crystal	space group	case	theory	remark	result	measured
InGaN2	P3m1, No. 156	-	DFT-PBEsol	-	computed max. energy gap near E_F 0.331 eV; computed occupied-unoccupied gap 0.331 eV	In0.5Ga0.5N (alloy, wurtzite, P63mc): band gap 1.75 eV (film, 295 K, optical absorption)
NbMoS4	Cm, No. 8	two-dimensional crystal, 2 layers thick	optB88-vdW	-	computed band gap E_g 0.00 eV	-
CsNiCl3-type CsCdBr3	-	-	PET-MAD-S 1.6 (machine-learned potential)	-	ΔE_f -1.62 eV per atom	formation enthalpy -743 kJ/mol (powder, 298.1 K, solution calorimetry)
Zn2SSe	R3m	(11-20) surface, 3.9 Å film	HSE06@PBE	-	computed band gap E_g 3.70 eV	-
In2CO	P3m1	-	DFT-PBE	-	density of electronic states g(E) within roughly 0.2 eV on either side of the Fermi level 0.201 states/eV per atom; G_Hill 32.49 GPa; VRH Young's modulus 87.59 GPa; elastic constant C11 149.8 GPa; elastic constant C12 96.87 GPa; elastic constant C13 66.62 GPa	-
Co3Ag(100) surface	Pmmn, No. 59	film thickness 4.1 Å	PET-OMat-S (machine-learned potential)	-	surface energy 1.45 J/m²	-
Al4P3As	Amm2, No. 38	Cd incorporated on the Al sublattice (next to 4 P), -1.2% (001) epitaxial strain, dopant fraction 1/16	DFT (LDA)	-	lattice parameter a 3.838 Å; lattice constant b 7.675 Å; c 11.24 Å; average of the 4 shortest interatomic distances from the doping site 2.507 Å; volume change per atom 1.117 %	-
GeSSe	Cc	-	DFT-PBEsol	-	incompressibility 20 GPa	-
CdHg2ZnS4(010) surface	Cm, No. 8	film thickness 4.1 Å	DFT-PBE	-	surface energy 0.18 J/m²	-
In2TeSe	P4/mmm, No. 123	-	PW91	-	density of electronic states g(E) within roughly 0.2 eV on either side of the Fermi level 0.451 states/eV per atom; average Fermi velocity 8.257 10⁵ m/s	-
Sr2TiMnO6	P4/mmm, No. 123	-	SevenNet-l3i5+D3(BJ) (machine-learned potential)	not the ground state	volume 11.6 Å3/atom	-
Ge3SiO8	Cmmm, No. 65	Sb incorporated on the Ge sublattice (site 1 of 2), on 1 of 6 sublattice sites	DFT-PBE	-	computed occupied-unoccupied gap 0.000 eV	-
Ti3Se2O4	C2	neutral O vacancy (site 2 of 3), 27-atom cell	HSEsol	doubtful	computed max. energy gap near E_F 1.783 eV	-
ScGaO3(100) surface	Pnma, No. 62	film thickness 10.8 Å	DFT-PBE	-	computed E_g (direct) 2.561 eV	-
Ga2Al2PAs3	P1, No. 1	neutral As on the P site, periodic cell with 32 atoms	DFT-PBEsol	-	average outward displacement of the defect's nearest neighbors 0.068 Å; largest displacement of a host atom 0.072 Å	-
TaNbC2(11-20) surface	R-3m, No. 166	film thickness 7.9 Å	DFT-PBE	-	density of electronic states g(E) within roughly 0.2 eV on either side of the Fermi level 0.494 states/eV per atom	-
AuGaSeTe(11-20) surface	R3m, No. 160	film thickness 8.6 Å	DFT-PBEsol	-	ionization energy 5.16 eV	-
B1 NbC	-	Cl incorporated on the C sublattice, dopant: Cl, 6.25%	DFT-r2SCAN	-	density of electronic states g(E) within roughly 0.4 eV on either side of the Fermi level 0.312 states/eV per atom	-
Ru2Al3(001) surface	I4/mmm, No. 139	film thickness 7.2 Å	DFT-PBE	-	surface energy 1.35 J/m²	-
cristobalite-type BAsO4	I-4	neutral O vacancy, 30-atom cell	HSE06@PBE	-	computed max. energy gap near E_F 4.647 eV; computed occupied-unoccupied gap 4.647 eV	-
CoFe	Cmmm	(010) surface, 6.0 Å film	DFT-PBEsol	-	density of electronic states g(E) within roughly 0.2 eV on either side of the Fermi level 0.864 states/eV per atom; spin polarization around the Fermi energy -58.89 %; largest atomic spin magnetic moment 2.783 μ_B	-
BaAgAs(11-20) surface	P6_3/mmc, No. 194	film thickness 11.4 Å	DFT-r2SCAN	-	ionization energy 3.55 eV	-
SiGe	Cm, No. 8	neutral Si vacancy (site 2 of 6), 36-site supercell, μ_Si at the Si-rich limit	DFT-PBEsol	-	formation energy E_f 2.68 eV	-
SnGe5	P3m1	neutral H interstitial, 24-atom cell, Ge-rich	DFT-PBE	-	formation energy E_f 1.22 eV	-
L12 Pd3Au	-	-	DFT-PBEsol	-	G_Hill 54.88 GPa; VRH Young's modulus 150.7 GPa; ħω_p (directional average) 6.435 eV; direction-averaged resistivity scaling figure of merit (ρ_0λ) 6.480 10⁻¹⁶ Ω m²; mixing energy relative to Pd and Au in the Fm-3m structure -56.31 meV atom⁻¹; ν_VRH 0.373	-
Cs2NaTaS4	Fddd, No. 70	-	DFT-PBE	-	directional harmonic mean hole mass ⟨1/m_h*⟩⁻¹ 3.019 m_0	-
CdZnSiO4	I2_12_12_1, No. 24	N incorporated on the O sublattice (site 2 of 2), on 1 of 16 sublattice sites	PBEsol+D3(BJ)	-	net spin magnetic moment per cell 1 μ_B; largest atomic spin magnetic moment 0.707 μ_B	-
Sc2Al	P63/mmc	(11-20) surface, 12.2 Å film	DFT-PBE	-	density of electronic states g(E) within roughly 0.2 eV on either side of the Fermi level 1.261 states/eV per atom	-
Zn2SO	P4/mmm, No. 123	-	revPBE	without LO-TO splitting	highest phonon wavenumber at q = 0 (without LO–TO splitting) 365 cm^-1	-
GeSi5	P-1, No. 2	Sb incorporated on the Ge sublattice, on 1 of 4 sublattice sites	PET-OMat-S (machine-learned potential)	-	ΔE_sub 0.92 eV	-
ScAl2N3	Cc, No. 9	-	MACE-MPA-0 (machine-learned potential)	-	G_Hill 78.96 GPa; VRH Young's modulus 202.6 GPa; ω_max(Γ) of the simulation cell 696.1 cm^-1; ν_VRH 0.283; longitudinal wave speed c_L in a polycrystal 8.784 km s⁻¹; polycrystalline shear wave velocity 4.832 km s⁻¹	-
Bi4S4I3Cl	Pm	-	GLLB-SC	-	directional harmonic mean hole mass ⟨1/m_h*⟩⁻¹ 0.993 m_0	-